Q: What does DFT-LDA give for ordered Hf0.5Zr0.5N (P-6m2, #187)?
A: The DOS within ~0.4 eV of EF is 0.243 states/eV per atom.

Q: What does DFT (PBEsol) give for ordered PtGe0.5Si0.5 (Pmn21, #31)?
A: The ΔHf is -0.62 eV atom⁻¹.

Task: estimate the r²SCAN+rVV10 result for Ge4S4Se3Te (P3m1, #156) (remark: doubtful: it includes the strain energy of another functional's geometry).
Answer: ΔHf -0.19 eV atom⁻¹

Q: What does MS2 give for MoWRe6 (P-6m2) (1 + 1 superlattice)?
A: The calculated bandgap is 0.00 eV.

Task: estimate the SevenNet-l3i5 (machine-learned potential) result for Pb4TeSSe2 (P21/m, #11) (2 + 2 superlattice).
Answer: ΔHf -0.52 eV atom⁻¹

Task: estimate the PET-OMat-S (machine-learned potential) result for ordered ZnSe0.5Te0.5 (P3m1, #156).
Answer: average volume per atom 26.6 Å^3/atom

Q: What does PBE+D3(BJ) give for bulk Janus 3R-MoSSe?
A: The a-axis lattice constant is 3.217 angstrom, the c-axis lattice parameter is 18.46 angstrom, the mass density is 6.232 g/cm3, the average nearest-neighbour interatomic distance is 2.444 angstrom and the mean separation ⟨d⟩ between sulfur and its 3 closest neighbors is 2.404 angstrom.

Task: estimate the PET-MAD-S 1.6 (machine-learned potential) result for ZrTiTa2Si3Ge (Pm, #6) (1 + 1 superlattice).
Answer: average volume per atom 16.5 Å^3/atom

Q: What does rigid-ion Morse (force field) give for MgZnSnSiO6 (R3) (1 + 1 superlattice)?
A: The compression modulus is 213 GPa.

Q: What does PET-OMat-S (machine-learned potential) give for ordered Ga0.5Al0.5As (Pmc21, #26)?
A: The average volume per atom is 23.7 Å^3/atom.

Task: estimate the PET-OMat-S (machine-learned potential) result for Ni6FePt (Fm-3m, #225) (1 + 1 superlattice).
Answer: ΔHf -0.07 eV atom⁻¹

Q: What does PET-OMAD-S (machine-learned potential) give for CsKPtC2 (P2/m) (1 + 1 superlattice)?
A: The compression modulus is 39 GPa.

Task: estimate the DFT (PBEsol) result for ZrTiNbN3 (P3m1).
Answer: average volume per atom 10.5 Å^3/atom

Task: estimate the DFT (PBEsol) result for Sn4TeSSe2 (P4/mmm, #123) (1 + 1 superlattice) (remark: doubtful: differences from other cells or methods may come from unequal k-meshes, smearings or other settings).
Answer: average volume per atom 28.1 Å^3/atom

Task: estimate the DFT (PBEsol) result for In6N2P2SbAs (P3m1, #156) (1 + 1 superlattice).
Answer: average volume per atom 24.0 Å^3/atom

Task: estimate the DFT-LDA result for a nanosheet of bismuth(III) telluride.
Answer: calculated bandgap 0.96 eV

Q: What does PW91 give for Co2Pd2GeSi3 (Pm, #6)?
A: The DOS within ~0.4 eV of EF is 0.311 states/eV per atom.

Q: What does PBE+D3(BJ) give for a nanosheet of ordered AlSe0.5S0.5 (two layers, parallel, Se over Al) (remark: doubtful)?
A: The electron affinity (EA) is 4.14 eV.

Task: estimate the PET-OMat-S (machine-learned potential) result for HfZrNbN3 (P3m1, #156).
Answer: compression modulus 255 GPa

Q: What does LAK give for zinc-blende Si0.5Ge0.5 (1 + 1 superlattice)?
A: The compression modulus is 81 GPa.

Q: What does DFT (PBEsol) give for Cd3ZnS2TeSe (Pm, #6) (2 + 2 superlattice) (remark: doubtful: it includes the strain energy of another functional's geometry)?
A: The ΔHf is -0.54 eV atom⁻¹.

Task: estimate the revPBE result for a nanosheet of magnesium iodide (remark: doubtful: it includes the strain energy of another functional's geometry).
Answer: ΔHf -1.11 eV atom⁻¹

Q: What does DFT (PBEsol) give for CaAlIn (P-4m2, #115) (2 + 2 superlattice)?
A: The average volume per atom is 23.5 Å^3/atom.

Q: What does MACE-MPA-0 (machine-learned potential) give for FeSeS (Pmn21, #31)?
A: The ΔHf is -0.40 eV atom⁻¹.

Task: estimate the DFT (PBEsol) result for NbSF2 (P4/mmm, #123).
Answer: average volume per atom 19.2 Å^3/atom

Q: What does PBE+D3(BJ) give for a nanosheet of HfSTe (two layers, turned 180°, Te over Hf)?
A: The a-axis lattice constant is 3.750 angstrom, the average nearest-neighbour interatomic distance is 2.650 angstrom, the vertical height h between the lowest and highest atoms is 9.572 angstrom and the interlayer separation d (center to center) is 6.350 angstrom.

Task: estimate the DFT (PBE) result for HfGeSi (F222, #22).
Answer: mass density 9.069 g/cm3, average nearest-neighbour interatomic distance 2.685 angstrom, a-axis lattice constant 5.148 angstrom, lattice parameter b 8.792 angstrom, c-axis lattice parameter 9.035 angstrom and mean separation ⟨d⟩ between hafnium and its 10 closest neighbors 2.860 angstrom

Task: estimate the PET-OMat-S+D3(BJ) (machine-learned potential) result for SrH2 (Fm-3m).
Answer: average volume per atom 16.3 Å^3/atom
Experiment gives SrH2 (Pnma) a volume of 14.93 Å³/atom (293 K, diffraction).

Q: What does LDA+U give for GdGeSn (I-4m2, #119)?
A: The calculated bandgap is 0.00 eV.

Q: What does PET-OMat-S (machine-learned potential) give for Co2Pt2CuNi (Pmn21, #31) (2 + 2 superlattice)?
A: The Voigt–Reuss–Hill shear modulus is 82.73 GPa and the aggregate Young's modulus Y (VRH) is 216.4 GPa.

Q: What does PET-OMat-S (machine-learned potential) give for CrFeCN (P3m1, #156) (1 + 1 superlattice)?
A: The ΔHf is 0.03 eV atom⁻¹.

Task: estimate the PW91 result for CrMoN2 (P63/mmc, #194).
Answer: DOS within ~0.4 eV of EF 0.594 states/eV per atom